DFT results

Na$_{2}$SiGeH$_{6}$ [Pm, monoclinic] | PBEsol | cell volume per atom 12.8 Å³ per atom
AgCu$_{4}$Y [F$\bar{4}$3m, cubic] | MS2 | cell volume per atom 14.5 Å³ per atom
NaBa2AgBr6 [R3] | r²SCAN+SOC | cell volume per atom 34.8 Å³ per atom
BiRuSe [P2$_{1}$/c, monoclinic] | PBEsol | cell volume per atom 20.7 Å³ per atom
AuPdTi$_{6}$ [Pm$\bar{3}$, cubic] | EAM (force field) | cell volume per atom 18.0 Å³ per atom
Ni$_{2}$S [Cmcm, orthorhombic] | r²SCAN+rVV10 | cell volume per atom 14.0 Å³ per atom
Co$_{2}$VNbSb$_{2}$ [P$\bar{4}$m2, tetragonal] | r2SCAN | cell volume per atom 17.1 Å³ per atom
BaMgSe2O6 [R-3] | HSE06 | cell volume per atom 15.0 Å³ per atom
Pt4Si3Ge [Pm], -3% uniaxial strain along [001] | PET-MAD-S 1.6 (machine-learned potential) | cell volume per atom 15.4 Å³ per atom
Sn$_{2}$Cd$_{2}$MgTe$_{5}$ [I$\bar{4}$m2, tetragonal] | PBEsol | cell volume per atom 37.6 Å³ per atom
CuFeN [P4/nmm, tetragonal], under 12 GPa | SevenNet-l3i5 (machine-learned potential) | cell volume per atom 9.5 Å³ per atom
Sn$_{2}$AuAg$_{3}$ [P$\bar{3}$m1, trigonal] | LDA | cell volume per atom 19.0 Å³ per atom
ordered Zr$_{0.5}$Ti$_{0.5}$Te$_{3}$ [Pm, monoclinic] | r²SCAN+D3(BJ) | cell volume per atom 28.3 Å³ per atom
Sc$_{2}$InYTe$_{2}$ [P4mm, tetragonal], ε$_{biax}$ = -0.8% in the (001) plane | HISS+SOC | cell volume per atom 26.2 Å³ per atom
AgCaP [P6$_{3}$/mmc, hexagonal] | LDA | cell volume per atom 19.7 Å³ per atom [expt.: AgCaP (P-62m): volume = 19.93 Å³/atom (diffraction)]
ordered GaBr$_{0.25}$Cl$_{0.75}$ [Cm, monoclinic] | rVV10 | cell volume per atom 27.1 Å³ per atom
PtWTa$_{2}$Se$_{8}$ [P3m1, trigonal] | rVV10 | cell volume per atom 22.5 Å³ per atom
ordered CdS$_{0.5}$Se$_{0.5}$ [I$\bar{4}$2d, tetragonal] | Stillinger-Weber (force field) | cell volume per atom 26.2 Å³ per atom
ordered GeS$_{0.4}$Se$_{0.6}$ [I4/mmm, tetragonal] | r²SCAN50 | cell volume per atom 22.1 Å³ per atom
Cu$_{4}$YMg$_{3}$ [P4/mmm, tetragonal] | r2SCAN | cell volume per atom 16.9 Å³ per atom
Mg$_{2}$SrN$_{2}$ [P$\bar{3}$m1, trigonal] | LDA | cell volume per atom 13.7 Å³ per atom
RhLiF$_{4}$ [Cmmm, orthorhombic] | PET-MAD-S 1.6 (machine-learned potential) | cell volume per atom 11.1 Å³ per atom
L12 InPt$_{3}$ | rSCAN | cell volume per atom 16.2 Å³ per atom [expt.: volume = 15.86 Å³/atom (diffraction)]
Sc$_{3}$Se$_{2}$Te$_{2}$ [C2/m, monoclinic] | HSE06 | cell volume per atom 25.7 Å³ per atom